- BaSrZr2O6 (Pmm2, No. 25), +3% [001] uniaxial strain, lateral dimensions fixed: rigid-ion Morse (force field) (remark: doubtful) energy relative to the unstrained cell 13.90 meV/atom, uniaxial stress, positive in tension 9.546 GPa
- 1T-platinum ditelluride: LDA+SOC density of states within about 0.2 eV of the Fermi level 0.445 states/eV per atom
- H2PtO2 (P-3m1, No. 164), at the lattice parameters of H2NiO2: HSE06 calculated band gap 0.00 eV
- LaNi4Cu (P-6m2, No. 187), +1% axial strain in the [0001] direction: LDA (remark: doubtful) magnetic moment 0.00 μB/atom
- Mn5NiSnGe (Amm2), -1.5% uniaxial strain along [001]: LDA density of states within about 0.2 eV of the Fermi level 0.945 states/eV per atom, spin polarisation near the Fermi level 21.19 %, largest spin moment on one atom 1.803 μB
- Sr2ScTaO6 (C2/m, No. 12): PBEsol calculated band gap 3.30 eV
- ordered Ge0.125Si0.875 (R3, No. 146): PBEsol lattice constant a 9.392 Å, lattice constant c 5.741 Å, density 3.058 g/cm³, mean distance to the nearest neighbour 2.350 Å, shortest distance from Si to its first shell of neighbours 2.337 Å, longest distance from Si to its first shell of neighbours 2.419 Å
- ordered Ta0.5Nb0.5N (P-6m2, No. 187): PBEsol lattice constant a 2.951 Å, lattice constant c 5.527 Å, density 12.03 g/cm³, mean distance to the nearest neighbour 2.193 Å, shortest distance from Ta to its first shell of neighbours 2.192 Å, longest distance from Ta to its first shell of neighbours 2.192 Å
- ZrVO4 (P-4m2, No. 115): PBEsol formation energy -2.81 eV/atom
- GePbCSn (P3m1, No. 156): LDA density of states within about 0.2 eV of the Fermi level 0.308 states/eV per atom
- In2GaAlO6 (Cm, No. 8), -2.4% (100) biaxial strain: LDA calculated band gap 1.87 eV
- silicon disulfide (P2_1/c, No. 14), +1.5% (100) biaxial strain: PBE+D3(BJ) lowest optical phonon at the zone centre (negative if imaginary) 79.94 cm⁻¹
- CdSn3S4 (P4mm, No. 99), at p = 2 GPa: LDA density of states within about 0.2 eV of the Fermi level 0.248 states/eV per atom
- OsCoNiSi6 (P3m1, No. 156): MACE-MPA-0 (machine-learned potential) bulk modulus 171 GPa
- cuprite (cuprous oxide), +2.4% (110) biaxial strain: PBE volume 13.4 Å³/atom [measured: unstrained Cu2O (Pn-3m): volume = 12.96 Å³/atom (diffraction)]
- ordered Sc0.8Ga0.2N (R-3m, No. 166): LDA volume 10.6 Å³/atom